CoAg2Cu in Pmm2, ε_biax = +1.5% in the (001) plane by PBEsol → lattice constant a 2.701 Å, lattice constant b 4.503 Å, lattice constant c 4.653 Å, density 9.927 g/cm³, mean distance to the nearest neighbour 2.623 Å, shortest distance from Co to its first shell of neighbours 2.628 Å
GaAl2N3 in P3m1, +1% biaxial strain in the (0001) plane by PBE → lattice constant a 3.178 Å, lattice constant c 7.682 Å, density 4.095 g/cm³, mean distance to the nearest neighbour 1.918 Å, shortest distance from Al to its first shell of neighbours 1.898 Å, longest distance from Al to its first shell of neighbours 1.933 Å
ordered Ga0.5Al0.5N in P3m1, uniaxial strain ε = +2% along [0001] by PBEsol → lattice constant a 3.135 Å, lattice constant c 15.58 Å, density 4.684 g/cm³, mean distance to the nearest neighbour 1.920 Å, shortest distance from N to its first shell of neighbours 1.909 Å, longest distance from N to its first shell of neighbours 1.982 Å
ordered W0.125Mo0.875N in Cm, ε_biax = -1.5% in the (010) plane by r²SCAN → lattice constant a 9.893 Å, lattice constant b 5.824 Å, lattice constant c 5.549 Å, density 10.05 g/cm³, mean distance to the nearest neighbour 2.136 Å, shortest distance from Mo to its first shell of neighbours 2.117 Å
Ca3TiCAs2 in P-6m2 by PBE → lattice constant a 3.767 Å, lattice constant c 13.16 Å, density 3.389 g/cm³, mean distance to the nearest neighbour 2.633 Å
MgNi3O4 in R-3m, +2.4% biaxial strain in the (11-20) plane by PBEsol → lattice constant a 5.930 Å, lattice constant c 7.317 Å, density 6.046 g/cm³, mean distance to the nearest neighbour 2.072 Å, shortest distance from Mg to its first shell of neighbours 2.072 Å, longest distance from Mg to its first shell of neighbours 2.117 Å
ordered In0.375Ga0.375Al0.25As in P3m1, ε_biax = -2.4% in the (0001) plane by PBE → lattice constant a 4.069 Å, lattice constant c 27.83 Å, density 5.023 g/cm³, mean distance to the nearest neighbour 2.513 Å, shortest distance from Ga to its first shell of neighbours 2.494 Å, longest distance from Ga to its first shell of neighbours 2.510 Å
Hf3Zr2TiN6 in C2/m by r²SCAN → lattice constant a 10.06 Å, lattice constant b 4.495 Å, lattice constant c 6.395 Å, density 10.28 g/cm³, mean distance to the nearest neighbour 2.218 Å, β of the conventional cell 108.4 °
AgLaNCl in R3m, ε_biax = +2% in the (0001) plane by PBEsol → lattice constant a 3.906 Å, lattice constant c 18.26 Å, density 6.118 g/cm³, mean distance to the nearest neighbour 2.604 Å, shortest distance from Cl to its first shell of neighbours 3.012 Å, longest distance from Cl to its first shell of neighbours 3.025 Å
2H-CuGaO2 in P63/mmc, ε_biax = +2% in the (0001) plane by PBEsol → lattice constant a 3.030 Å, lattice constant c 11.31 Å, density 6.106 g/cm³, mean distance to the nearest neighbour 1.880 Å, shortest distance from O to its first shell of neighbours 1.837 Å, longest distance from O to its first shell of neighbours 2.010 Å; vs observed: unstrained CuGaO2 (R-3m): density 6.034 g/cm³ (X-ray)
ReTcO6 in P4/mmm by PBEsol → lattice constant a 5.296 Å, lattice constant c 3.745 Å, density 6.009 g/cm³, mean distance to the nearest neighbour 1.872 Å
Ca2SnZrO6 in Fm-3m, at 15 GPa by PBEsol → lattice constant a 7.910 Å, density 5.181 g/cm³, mean distance to the nearest neighbour 2.134 Å, shortest distance from Zr to its first shell of neighbours 1.990 Å, longest distance from Zr to its first shell of neighbours 1.990 Å, change in volume -7.356 %
corundum-type Ga2O3, ε_biax = -1% in the (11-20) plane by PBE → lattice constant a 5.038 Å, lattice constant c 13.51 Å, density 6.236 g/cm³, mean distance to the nearest neighbour 1.942 Å, shortest distance from Ga to its first shell of neighbours 1.940 Å, longest distance from Ga to its first shell of neighbours 2.114 Å; vs observed: unstrained Ga2O3 (α (corundum type), R-3c): density 6.4762 g/cm³ (297 K, X-ray density); unstrained Ga2O3 (α (corundum), R-3c): a = 4.982, c = 13.433 Å
Pb5Ge11 in P3m1 by r²SCAN → lattice constant a 4.283 Å, lattice constant c 28.47 Å, density 6.737 g/cm³, mean distance to the nearest neighbour 2.585 Å, shortest distance from Pb to its first shell of neighbours 2.676 Å, longest distance from Pb to its first shell of neighbours 2.750 Å
tetragonal scheelite BiVO4 in I41/a by PBE → lattice constant a 5.170 Å, lattice constant c 11.77 Å, density 6.837 g/cm³, mean distance to the nearest neighbour 1.859 Å; vs observed: a = 5.147, c = 11.722 Å (tetragonal scheelite type); BiVO4 (pucherite, Pbcn): density 6.57 g/cm³ (calculated from X-ray cell)
BaHfAl4 in F-43m by PBE → lattice constant a 7.985 Å, density 5.528 g/cm³, mean distance to the nearest neighbour 2.975 Å, shortest distance from Al to its first shell of neighbours 2.807 Å, longest distance from Al to its first shell of neighbours 2.840 Å
ordered Sn0.5Ge0.5 in Pmm2, uniaxial strain ε = -2% along [010] by PBE → lattice constant a 4.392 Å, lattice constant b 4.303 Å, lattice constant c 12.54 Å, density 5.365 g/cm³, mean distance to the nearest neighbour 2.647 Å, shortest distance from Sn to its first shell of neighbours 2.668 Å
wurtzite InSb in P63mc, ε_biax = -1.5% in the (0001) plane by PBEsol → lattice constant a 4.531 Å, lattice constant c 7.630 Å, density 5.793 g/cm³, mean distance to the nearest neighbour 2.797 Å, shortest distance from In to its first shell of neighbours 2.797 Å, longest distance from In to its first shell of neighbours 2.824 Å; vs observed: InSb (P63mc): a = 4.571, c = 7.522 Å (nanostructure, X-ray diffraction); unstrained InSb (F-43m): density 5.775 g/cm³ (298 K)
cubic perovskite KMnF3 in Pm-3m by PBE → lattice constant a 4.234 Å, density 3.304 g/cm³, mean distance to the nearest neighbour 2.292 Å; vs observed: a = 4.19 Å (perovskite, 298 K, cubic or pseudocubic cell), density 3.395 g/cm³ (perovskite, pycnometry)
Sc2InN3 in P-3m1 by PBE → lattice constant a 3.255 Å, lattice constant c 7.870 Å, density 5.675 g/cm³, mean distance to the nearest neighbour 2.273 Å
CaCeCuO4 in Aem2, -1% biaxial strain in the (001) plane by LDA → lattice constant a 5.409 Å, lattice constant b 5.039 Å, lattice constant c 12.12 Å, density 6.188 g/cm³, mean distance to the nearest neighbour 2.029 Å, shortest distance from Ca to its first shell of neighbours 2.210 Å
vaterite CaCO3 (Ama2 model), pressurized to 10 GPa by PBE → lattice constant a 8.581 Å, lattice constant b 5.849 Å, lattice constant c 4.370 Å, density 3.031 g/cm³, mean distance to the nearest neighbour 1.493 Å, shortest distance from O to its first shell of neighbours 1.287 Å; vs observed: CaCO3 (Ama2): a = 8.491, b = 6.391, c = 4.503 Å (diffraction, on the paper's own axes); CaCO3 (hexagonal) at ambient pressure: density 2.71 g/cm³ (single crystal)
ZrSiC2 in P3m1, ε_biax = -1% in the (0001) plane by PBEsol → lattice constant a 3.281 Å, lattice constant c 11.11 Å, density 4.596 g/cm³, mean distance to the nearest neighbour 1.975 Å, shortest distance from Zr to its first shell of neighbours 2.091 Å, longest distance from Zr to its first shell of neighbours 2.253 Å
MnP-type PdGe, ε_biax = -1% in the (010) plane by PBEsol → lattice constant a 5.652 Å, lattice constant b 3.632 Å, lattice constant c 6.137 Å, density 9.440 g/cm³, mean distance to the nearest neighbour 2.478 Å, shortest distance from Pd to its first shell of neighbours 2.478 Å; vs observed: PdGe (Pnma): a = 5.782, b = 3.481, c = 6.259 Å (diffraction, on the paper's own axes)
Co3Ni2Si10 in C2/m, uniaxial strain ε = -2% along [001] by PBEsol → lattice constant a 6.540 Å, lattice constant b 3.791 Å, lattice constant c 15.23 Å, density 5.101 g/cm³, mean distance to the nearest neighbour 2.270 Å, shortest distance from Si to its first shell of neighbours 2.235 Å
Co2PtAl in Pmmm, -1.6% biaxial strain in the (100) plane by PBEsol → lattice constant a 2.687 Å, lattice constant b 3.538 Å, lattice constant c 5.049 Å, density 11.76 g/cm³, mean distance to the nearest neighbour 2.469 Å, shortest distance from Co to its first shell of neighbours 2.414 Å
Hf2Mo2CN in Cmmm, +1% biaxial strain in the (010) plane by PBEsol → lattice constant a 7.042 Å, lattice constant b 7.532 Å, lattice constant c 3.143 Å, density 11.45 g/cm³, mean distance to the nearest neighbour 2.139 Å, shortest distance from Mo to its first shell of neighbours 2.106 Å
AgSrLaTeO6 in F-43m by PBE → lattice constant a 8.368 Å, density 6.324 g/cm³, mean distance to the nearest neighbour 2.175 Å
ZnSbBiO in P4/nmm, pressurized to 3 GPa by r²SCAN → lattice constant a 3.959 Å, lattice constant c 9.969 Å, density 8.757 g/cm³, mean distance to the nearest neighbour 2.533 Å
Er4FeAl6Si6 in Im-3m by PBE → lattice constant a 8.348 Å
ordered RuGe0.25Si0.75 in R3 by PBEsol → lattice constant a 6.657 Å, lattice constant c 8.254 Å, density 8.824 g/cm³, mean distance to the nearest neighbour 2.397 Å, shortest distance from Ge to its first shell of neighbours 2.424 Å, longest distance from Ge to its first shell of neighbours 2.946 Å
Cd3Ga2Ge3C2 in P-6m2, at 3 GPa by r²SCAN → lattice constant a 3.836 Å, lattice constant c 14.40 Å, density 6.501 g/cm³, mean distance to the nearest neighbour 2.229 Å, mean distance from the Ga site to its 3 nearest neighbours 2.519 Å